{"compound": "KZn4As3", "space_group": "P4/mmm", "method": "MS1", "volume [Å³ per atom]": 22.1}
{"compound": "rhombohedral Bi3S4", "space_group": "R-3m", "system": "(0001)-plane biaxial strain: +0.8%", "method": "r²SCAN+D3(BJ)", "volume [Å³ per atom]": 26.3}
{"compound": "hexagonal FeN3O3Br", "space_group": "P63mc", "system": "under 2 GPa pressure", "method": "r²SCAN+D3(BJ)", "volume [Å³ per atom]": 15.5}
{"compound": "pseudobrookite-type TiAl2O5", "system": "(001)-plane biaxial strain: -1.2%", "method": "SevenNet-0 (machine-learned potential)", "volume [Å³ per atom]": 10.3}
{"compound": "orthorhombic ordered AgCl0.5I0.25Br0.25", "space_group": "Fmm2", "method": "GFN1-xTB (tight binding)", "volume [Å³ per atom]": 30.7}
{"compound": "trigonal In2AgNi2", "space_group": "P3m1", "method": "PBEsol", "volume [Å³ per atom]": 16.6}
{"compound": "tetragonal SnNbTiHf", "space_group": "P4mm", "system": "(001)-plane biaxial strain: -0.8%", "method": "r²SCAN", "volume [Å³ per atom]": 19.3}
{"compound": "Sc5Ga3N8", "space_group": "C222", "method": "HSE06", "volume [Å³ per atom]": 10.7}
{"compound": "orthorhombic ordered MgSe0.125Te0.875", "space_group": "Pmm2", "method": "MACE-MPA-0 (machine-learned potential)", "volume [Å³ per atom]": 33.2}
{"compound": "orthorhombic Fe5Ge2", "space_group": "Ibam", "system": "(001)-plane biaxial strain: -1%", "method": "PBEsol", "volume [Å³ per atom]": 11.8}
{"compound": "rhombohedral Ga2B2N3P", "space_group": "R3m", "method": "r²SCAN+rVV10", "volume [Å³ per atom]": 10.3}
{"compound": "hexagonal GaAu2Mg", "space_group": "P63/mmc", "method": "r²SCAN", "volume [Å³ per atom]": 18.1, "observed": "volume 17.91 Å³/atom (297 K, diffraction)"}
{"compound": "orthorhombic Al6Co5", "space_group": "Immm", "method": "PET-OMat-S (machine-learned potential)", "volume [Å³ per atom]": 12.5}
{"compound": "triclinic C22H12Te4", "space_group": "P-1", "method": "PET-OMat-S+D3(BJ) (machine-learned potential)", "volume [Å³ per atom]": 12.5}
{"compound": "hexagonal ZnTe", "space_group": "P6422", "system": "(11-20)-plane biaxial strain: -3.6%", "method": "r²SCAN", "volume [Å³ per atom]": 24.8, "observed": "unstrained ZnTe (F-43m): volume 28.22 Å³/atom (diffraction)"}
{"compound": "CdSnSb2", "space_group": "Amm2", "method": "PET-OMat-S (machine-learned potential)", "volume [Å³ per atom]": 36.5}
{"compound": "rhombohedral Mg5Hg2S4Se3", "space_group": "R3m", "system": "(11-20)-plane biaxial strain: +4.5%", "method": "PBEsol", "volume [Å³ per atom]": 26.0}
{"compound": "tetragonal Ta2P", "space_group": "I4/mcm", "method": "HSE06", "volume [Å³ per atom]": 15.4}
{"compound": "α-As2Te3", "space_group": "C2/m", "system": "uniaxial strain ε = +1% along [001]", "method": "r²SCAN+D3(BJ)", "volume [Å³ per atom]": 29.2, "observed": "unstrained As2Te3 (C2/m): volume 28.45 Å³/atom (diffraction)"}
{"compound": "V4Zn2O9", "space_group": "P1", "method": "PBE+U", "volume [Å³ per atom]": 10.7}
{"compound": "AgHg2InSe4", "space_group": "C2", "method": "PBEsol", "volume [Å³ per atom]": 28.2}
{"compound": "orthorhombic Zn5Ag", "space_group": "Cmmm", "method": "SOGGA", "volume [Å³ per atom]": 14.2}
{"compound": "tetragonal SnMn2Se4", "space_group": "I-42m", "method": "r²SCAN", "volume [Å³ per atom]": 27.5}
{"compound": "monoclinic CrGeF4", "space_group": "C2/c", "system": "under 3 GPa pressure", "method": "HSE06", "volume [Å³ per atom]": 13.6}